First-principles data

crystal; space group; observed; method; V/N [Å^3/atom]
C12H13NOS; P21; -; r²SCAN+rVV10; 9
monoclinic C4H2KN5O6; P2_1/c; volume 11.54 Å³/atom (110 K, diffraction); r²SCAN+rVV10; 11
rhombohedral NaCu4Sb2 (sodium copper antimonide); R-3m; -; r2SCAN; 19
orthorhombic V-Mn-Ga compound V3Mn4Ga; Pmmm; -; r2SCAN; 14
monoclinic BaBiO2(NO3); Cm; -; r2SCAN; 17
monoclinic RbAcSiO4; P2_1/m; -; r2SCAN; 18
rhombohedral HgPaCl2 (mercury protactinium chloride); R-3m; -; r²SCAN+rVV10; 27
Ta3Mo5; Immm; -; r2SCAN; 16
Zr2Zn3Ga3; Pmmm; -; r2SCAN; 16
tetragonal ordered BaZn2In0.5Ga1.5; P-4m2; -; r2SCAN; 23
rhombohedral MnTeO2; R-3m; -; r²SCAN+U; 15
MgMn5Pd6; Cmmm; -; r2SCAN; 15
HfTi2Ni2; P4/mbm; -; r2SCAN; 15
orthorhombic Ru-Rh compound Ru3Rh; Pmmn; -; r2SCAN; 14
Gd2O2(CN2); P63/mmc; -; r2SCAN; 15
hexagonal Mg-Ag-Ga compound Mg10Ag3Ga3; P-62m; -; r2SCAN; 20